ordered ZnS0.2Te0.8 (I4/mmm) was studied in LDA, where its density of states within about 0.2 eV of the Fermi level equals 0.302 states/eV per atom.

Within r2SCAN+rVV10, cubic barium lead oxide (Pm-3m) is found to have a density of states within about 0.2 eV of the Fermi level of 0.369 states/eV per atom.

A sheet of NbO2 (-1.6% uniaxial strain along a shortest lattice vector) was studied in PBEsol (remark: doubtful: the cells may differ in a second way, such as a distortion that only some of them made, so their differences needn't come from the stated change), where its density of states within about 0.2 eV of the Fermi level equals 0.518 states/eV per atom, its energy relative to the unstrained cell equals -2.823 meV/atom and its uniaxial stress, positive in tension equals -1.226 N/m.

MnCoNi2 (Pmmm) ((001) biaxial strain, ε = -2.4%) was studied in PBE (remark: not the ground state), where its density of states within about 0.2 eV of the Fermi level equals 1.039 states/eV per atom, its mean Fermi velocity equals 2.414 10⁵ m/s, its spin polarisation near the Fermi level equals -10.90 %, its largest spin moment on one atom equals 2.953 μB, its energy relative to the unstrained cell equals 14.05 meV/atom and its mean in-plane stress, positive in tension equals -8.069 GPa.

HfTa2Ge6 (C222) (biaxially strained by -3% in the (100) plane, cell otherwise fixed) was studied in PBEsol, where its density of states within about 0.2 eV of the Fermi level equals 0.230 states/eV per atom, its energy relative to the unstrained cell equals 43.29 meV/atom and its mean in-plane stress, positive in tension equals -15.16 GPa.

Within BLYP, LaRu2P2 (I4/mmm) is found to have a density of states within about 0.2 eV of the Fermi level of 0.628 states/eV per atom.

Within SCAN, RuCoNiSi6 (I4mm) is found to have a density of states within about 0.2 eV of the Fermi level of 0.302 states/eV per atom.

Within PW91, Sr2CuO3 (Immm) is found to have a density of states within about 0.2 eV of the Fermi level of 0.117 states/eV per atom.

ZrTiSi4 (Amm2) (+1% biaxial strain in the (001) plane) was studied in PBE, where its density of states within about 0.2 eV of the Fermi level equals 0.240 states/eV per atom.

C15 yttrium dialuminide was studied in RPBE, where its density of states within about 0.2 eV of the Fermi level equals 0.583 states/eV per atom.

Hf2NS (P4/mmm) was studied in rSCAN, where its density of states within about 0.2 eV of the Fermi level equals 0.498 states/eV per atom and its mean Fermi velocity equals 8.313 10⁵ m/s.

Within PBEsol, Ti6GaSb (P-6m2) (at 7.5 gigapascals) is found to have a density of states within about 0.2 eV of the Fermi level of 0.973 states/eV per atom.

Within PBE, In5P3Bi2 (I-4m2) (on the lattice of In5P3Sb2) (remark: doubtful) is found to have a density of states within about 0.2 eV of the Fermi level of 0.029 states/eV per atom.

Within GFN1-xTB (tight binding), NbWS2Se2 (P-6m2) is found to have a density of states within about 0.2 eV of the Fermi level of 0.821 states/eV per atom.

inverse perovskite Sc3AlN was studied in PBEsol, where its density of states within about 0.2 eV of the Fermi level equals 0.435 states/eV per atom.

ZrHfGe2Si2 (C2) (uniaxial [001] strain of -2.25%) was studied in WC, where its density of states within about 0.2 eV of the Fermi level equals 0.308 states/eV per atom.

AlB2-type HfB2 (P6/mmm) (+3% uniaxial strain along [0001]) was studied in WC, where its density of states within about 0.2 eV of the Fermi level equals 0.093 states/eV per atom.

ordered Ta0.5Nb0.5P (Pmm2) ((001) biaxial strain, ε = -3%) was studied in PBEsol (remark: doubtful), where its density of states within about 0.2 eV of the Fermi level equals 0.128 states/eV per atom.

SnSeTe (P63mc) (constrained to the MoSeTe lattice) was studied in LAK (remark: doubtful), where its density of states within about 0.2 eV of the Fermi level equals 0.527 states/eV per atom.

LiPbP (P42/mmc) was studied in PBE, where its density of states within about 0.2 eV of the Fermi level equals 0.196 states/eV per atom, its shear modulus (Hill average) equals 9.46 GPa, its Young's modulus (Hill average) equals 26.09 GPa, its elastic constant C11 equals 67.26 GPa, its elastic constant C12 equals 21.68 GPa and its elastic constant C13 equals 24.38 GPa.

MnZnO2 (P3m1) (+3% biaxial strain in the (0001) plane) was studied in PBEsol, where its density of states within about 0.2 eV of the Fermi level equals 0.121 states/eV per atom, its spin polarisation near the Fermi level equals 78.60 %, its largest spin moment on one atom equals 4.352 μB, its energy relative to the unstrained cell equals 10.04 meV/atom and its mean in-plane stress, positive in tension equals 4.317 GPa.

NiAs-type palladium monoantimonide (initially P63/mmc) was studied in PBE, where its density of states within about 0.2 eV of the Fermi level equals 0.474 states/eV per atom.

hexagonal close-packed palladium was studied in r²SCAN, where its density of states within about 0.2 eV of the Fermi level equals 2.332 states/eV per atom and its mean Fermi velocity equals 2.422 10⁵ m/s.

Within r²SCAN, InAuO (Cmme) (at 9 gigapascals) is found to have a density of states within about 0.2 eV of the Fermi level of 0.116 states/eV per atom.

Within LDA, ZrN (P63/mmc) (-3% biaxial strain in the (0001) plane) is found to have a density of states within about 0.2 eV of the Fermi level of 0.287 states/eV per atom, an energy relative to the unstrained cell of 41.24 meV/atom and a mean in-plane stress, positive in tension of -19.57 GPa.

Within PBE, Au (Fm-3m) is found to have a density of states within about 0.2 eV of the Fermi level of 0.283 states/eV per atom, a mean Fermi velocity of 13.43 10⁵ m/s, a shear modulus (Hill average) of 20.59 GPa, a Young's modulus (Hill average) of 59.00 GPa, an elastic constant C11 of 162.2 GPa and an elastic constant C12 of 137.9 GPa. Experimentally, it has a shear modulus of 27.6 GPa, a Young's modulus of 78 GPa (293 K), a C11 of 192.3 GPa (fcc, 298 K) and a C12 of 162.98 GPa (single crystal, 296.5 K).

ordered Cs0.75Rb0.25 (Fm-3m) ((111) biaxial strain, ε = -2%) was studied in PBEsol, where its density of states within about 0.2 eV of the Fermi level equals 1.064 states/eV per atom, its mean Fermi velocity equals 4.412 10⁵ m/s, its energy relative to the unstrained cell equals 1.346 meV/atom and its mean in-plane stress, positive in tension equals -0.113 GPa.

Within PW91, an atomically thin sheet of iron monosulfide is found to have a density of states within about 0.2 eV of the Fermi level of 0.493 states/eV per atom.

Within TPSS, copper is found to have a density of states within about 0.2 eV of the Fermi level of 0.296 states/eV per atom.

orthorhombic platinum monosilicide (Pnma) ((001) biaxial strain, ε = +3%) was studied in r²SCAN, where its density of states within about 0.2 eV of the Fermi level equals 0.231 states/eV per atom.

CoPdSbAs (Pmm2) (+1.2% biaxial strain in the (001) plane) was studied in WC (remark: doubtful: the k-mesh, or the interpolation on it, may be too coarse), where its density of states within about 0.2 eV of the Fermi level equals 0.613 states/eV per atom.

Within LDA, MgGeSi2N4 (I-4) (at 4 gigapascals) (remark: doubtful) is found to have a density of states within about 0.2 eV of the Fermi level of 0.043 states/eV per atom.